Computed values

* SrCo2Al3 (P6/mmm): SevenNet-l3i5 (machine-learned potential) bulk modulus 84 GPa
* Mg3BeC8 (Immm): rVV10 volume 12 Å³/atom
* coesite (SiO2) (C2/c), +2.4% biaxial strain in the (100) plane: DD-r2SCANH theoretical smallest direct gap 10.07 eV [lab value: unstrained SiO2 (P42/mnm): optical gap 8.75 eV (single crystal, 290 K, optical absorption threshold)]
* C (Fd-3m), -1.5% uniaxial strain along [110], other dimensions held: AM05 theoretical smallest direct gap 5.299 eV [lab value: unstrained C (diamond, Fd-3m): smallest direct gap 7.12 eV (onset of direct absorption, natural diamond, optical absorption)]